Simulation summary

Q: What does r2SCAN give for Nb₄P₂N₃ (P3̄m1, #164)?
A: The volume is 12.5 Å³ per atom.

Task: estimate the r2SCAN+rVV10 result for RbTm₅S₈ (C2/m, #12).
Answer: volume 25.3 Å³ per atom

Task: estimate the r2SCAN result for Bi₂O₃ (bismuth trioxide) (R3, #146).
Answer: volume 16.9 Å³ per atom
As measured, Bi2O3 (P-421c) has a volume of 16.91 Å³/atom (diffraction).

Q: What does r2SCAN give for CaYNi₄Si₄ (Cmmm, #65)?
A: The volume is 14.9 Å³ per atom.

Q: What does r2SCAN+rVV10 give for Ta₂Co₂GaSb (P4̄m2, #115)?
A: The volume is 16.1 Å³ per atom.

Q: What does r2SCANh give for TlCuZn₁₀S₁₂ (Cm, #8)?
A: The volume is 20.0 Å³ per atom.

Task: estimate the HSE06+D3 result for CaSnTe₂ (P4/mmm, #123).
Answer: volume 30.5 Å³ per atom

Task: estimate the r2SCAN+U result for SmCoO₃ (samarium cobalt oxide) (R3̄c, #167) (spin-paired calculation).
Answer: volume 10.5 Å³ per atom
As measured, SmCoO3 (Pm-3m) has a volume of 10.55 Å³/atom (diffraction).